First-principles data

We ran optPBE-vdW on As1 Ga2 N1 [P-4m2, tetragonal] and found that its average volume per atom is 17.2 Å³ per atom. When Ca1 Pb1 S2 [R-3m, rhombohedral] is calculated with TM, the computed E_gap is 1.83 eV. When Cd1 Pb3 S3 Se1 [R3m, rhombohedral] (with the lattice vectors of MgPb3S3Se) is calculated with r2SCAN, the computed lowest direct bandgap is 0.962 eV. We ran PBEsol on Cd1 Te2 Zn1 [Pmc21, orthorhombic] and found that its highest Γ-point phonon frequency of the simulation cell is 180.3 1/cm. We ran LDA on GeSi3 [I-42d] (+1.5% uniaxial strain along [100]) and found that its computed lowest direct bandgap is 0.421 eV. When Cl6 Ir1 K2 Li1 [I4/m, tetragonal] is calculated with HSE12s, the single-crystal elastic constant C13 is 20.56 GPa, the single-crystal elastic constant C33 is 31.35 GPa, the single-crystal elastic constant C44 is 9.42 GPa, the Hill-averaged Poisson ratio is 0.334, the polycrystalline longitudinal sound velocity is 3.356 km/s and the polycrystalline shear wave velocity is 1.676 km/s. We ran HSE03+SOC on F4 In1 La1 [C2/c, monoclinic] and found that its conduction-band effective mass is 0.62 mₑ. Experiment gives unstrained As1 La1 Rh1 (I41md) a volume of 21.84 Å³/atom (diffraction). When As1 La1 Rh1 [I41md, tetragonal] ((001) plane strained biaxially by -2.25%) is calculated with r2SCAN, the average volume per atom is 21.6 Å³ per atom.